Calculated properties

HfTiMoN3 (space group P3m1, #156), -1.5% biaxial strain in the (11-20) plane; DFT-PBEsol; lattice parameter along the a axis 3.040 Å; cell length c 7.403 Å; crystal density 10.06 g/cm3; mean distance to the closest neighbouring atom 2.118 Å; d_min(Hf–first shell) 2.162 Å; longest Hf bond length in the first coordination shell 2.207 Å
MgO (space group Fm-3m); DFT-PBEsol; lattice parameter along the a axis 4.210 Å; crystal density 3.588 g/cm3; mean distance to the closest neighbouring atom 2.105 Å; d_min(O–first shell) 2.105 Å; longest O bond length in the first coordination shell 2.105 Å [observed: a = 4.21 Å (face-centered cubic, single crystal), density 3.6 g/cm³ (periclase, cubic)]
FeBi2O4 (space group P4/ncc, #130); PBE+U; lattice parameter along the a axis 8.734 Å; cell length c 6.034 Å
PbVO2S (space group P4/mmm), at 3 GPa; DFT-PBE; lattice parameter along the a axis 3.886 Å; cell length c 4.850 Å; crystal density 7.305 g/cm3; mean distance to the closest neighbouring atom 2.200 Å; d_min(Pb–first shell) 2.748 Å; longest Pb bond length in the first coordination shell 2.748 Å
HfCo6Ge6 (space group P6/mmm, #191); DFT-PBEsol; lattice parameter along the a axis 4.979 Å; cell length c 7.685 Å; crystal density 9.740 g/cm3; mean distance to the closest neighbouring atom 2.424 Å
Pb2STe (space group P4/mmm); DFT-PBE; lattice parameter along the a axis 4.463 Å; cell length c 6.317 Å; crystal density 7.575 g/cm3; mean distance to the closest neighbouring atom 3.156 Å
Zr3Ag3Hg2 (space group Pmm2, #25), at 8 GPa; DFT-PBEsol; lattice parameter along the a axis 4.870 Å; lattice parameter b 5.775 Å; cell length c 5.189 Å; crystal density 11.36 g/cm3; mean distance to the closest neighbouring atom 2.859 Å; d_min(Ag–first shell) 2.808 Å
W4SSe7 (space group P3m1, #156), -1% biaxial strain in the (0001) plane; PBE+D3(BJ); lattice parameter along the a axis 3.227 Å; cell length c 25.49 Å; crystal density 9.536 g/cm3; mean distance to the closest neighbouring atom 2.507 Å; d_min(S–first shell) 2.416 Å; longest S bond length in the first coordination shell 2.416 Å
La2YLuO6 (space group Pm, #6), +1.6% biaxial strain in the (100) plane; DFT-PBE; lattice parameter along the a axis 5.860 Å; lattice parameter b 3.844 Å; cell length c 6.758 Å; crystal density 6.957 g/cm3; mean distance to the closest neighbouring atom 2.287 Å; d_min(Lu–first shell) 2.218 Å
HfPtSe4 (space group P2/m); PBE+D3(BJ); lattice parameter along the a axis 5.882 Å; lattice parameter b 3.743 Å; cell length c 6.110 Å; crystal density 8.519 g/cm3; mean distance to the closest neighbouring atom 2.575 Å; β angle of the conventional unit cell 92.25 degrees
GeSc2Se2Te2 (space group I-4m2, #119), +0.8% biaxial strain in the (001) plane; DFT-r2SCAN; lattice parameter along the a axis 5.717 Å; cell length c 11.56 Å; crystal density 5.061 g/cm3; mean distance to the closest neighbouring atom 2.800 Å; d_min(Te–first shell) 2.844 Å; longest Te bond length in the first coordination shell 2.936 Å
VCoSi (space group Pnma), +1% biaxial strain in the (001) plane; DFT-PBE; lattice parameter along the a axis 6.017 Å; lattice parameter b 3.587 Å; cell length c 6.776 Å; crystal density 6.266 g/cm3; mean distance to the closest neighbouring atom 2.340 Å; d_min(Co–first shell) 2.250 Å [observed: VCoSi (Pnma): a = 5.954, b = 3.596, c = 6.856 Å (293 K, diffraction, on the paper's own axes)]